Formula & Symmetry & Case & Method & Result & observed \\
\hline
Ti2Pt2GaSb & I-42d & (110) surface, 10.7 Å film & HSE12s & calculated smallest direct gap 0.244 eV & - \\
Cs2GeF2Cl4 & I4/mmm & (100) surface, 14.0 Å film & HSEsol+SOC & calculated smallest direct gap 4.659 eV & - \\
LiAlSe2 (lithium aluminum diselenide) & #122 & (110) surface plane, 4.1 Å slab & HSE06 & calculated smallest direct gap 4.215 eV & bulk LiAlSe2 (Pna21): band gap = 3.6 eV (powder, optical band gap) \\
La$_2$GeI$_2$ & #166 & free-standing 2D crystal, 3-layer stack & r²SCAN+D3(BJ)-ATM & calculated smallest direct gap 0.643 eV & - \\
Li2HgSiSe4 & I-42m & (100) surface, 8.6 Å film & LDA & calculated smallest direct gap 0.463 eV & - \\
Nowotny–Juza LiZnAs(110) surface & - & 16.6 Å thick film & HISS+SOC & calculated smallest direct gap 1.849 eV & bulk LiZnAs (F-43m): band gap = 1.51 eV \\
Cs$_5$HBr$_4$(001) surface & #139 & 17.6 Å thick film & HSE06 & calculated smallest direct gap 3.918 eV & - \\
Cs$_3$TaO$_4$(100) surface & #121 & 9.2 Å thick film & HSE12s & calculated smallest direct gap 3.694 eV & - \\
ordered InP$_{0.5}$As$_{0.25}$Sb$_{0.25}$(11$\bar{2}$0) surface & #156 & 6.4 Å thick film & HISS & calculated smallest direct gap 1.648 eV & - \\
Cu2SiS3 & Cmc21 & (110) surface, 16.3 Å film & HSE06 & calculated smallest direct gap 2.856 eV & bulk Cu2SiS3 (Cc): band gap = 2.56 eV (powder) \\
Ga$_4$BP$_5$(11$\bar{2}$0) surface & #160 & 7.4 Å thick film & LDA & calculated smallest direct gap 1.185 eV & - \\
Rb$_2$MgHF$_3$(100) surface & #71 & 8.1 Å thick film & r²SCAN & calculated smallest direct gap 4.328 eV & - \\
Sr$_2$Si & #62 & - & HSE06@PBE & calculated smallest direct gap 0.807 eV & - \\
RbNa2SbO4 & I-42m & (100) surface, 11.9 Å film & MS-PBEl & calculated smallest direct gap 3.042 eV & - \\
Li$_2$PbGeSe$_4$(100) surface & #121 & 3.4 Å thick film & WC & calculated smallest direct gap 1.927 eV & - \\
Sr$_3$AsSb & #59 & - & HSEsol & calculated smallest direct gap 1.405 eV & - \\
InAl3P2As2 & R3m & (11-20) surface, 10.0 Å film & rev-vdW-DF2 & calculated smallest direct gap 1.297 eV & - \\
CuSnSbSe3 & P21/m & (010) surface, 4.0 Å film & HSE12s & calculated smallest direct gap 1.580 eV & - \\
CsPdBr$_3$(110) surface & #15 & 12.7 Å thick film & LDA & calculated smallest direct gap 0.856 eV & - \\
ordered In$_{0.2}$Al$_{0.8}$P$_{0.2}$Sb$_{0.8}$(100) surface & #82 & 9.6 Å thick film & HSE06 & calculated smallest direct gap 1.011 eV & - \\
ordered SnPtS$_{0.5}$Se$_{3.5}$ & #8 & free-standing 2D crystal, number of layers: 1 & HSE03 & calculated smallest direct gap 1.586 eV; hole mass (harmonic mean over directions) 0.435 m_e & - \\
Ba$_4$Bi$_2$S(110) surface & #12 & 8.9 Å thick film & HISS+SOC & calculated smallest direct gap 0.888 eV & - \\
CaMgF$_4$(110) surface & #15 & 9.6 Å thick film & HISS & calculated smallest direct gap 8.895 eV & - \\
Cs$_2$RbAsF$_6$(110) surface & #225 & 10.0 Å thick film & HSE06 & calculated smallest direct gap 4.655 eV & - \\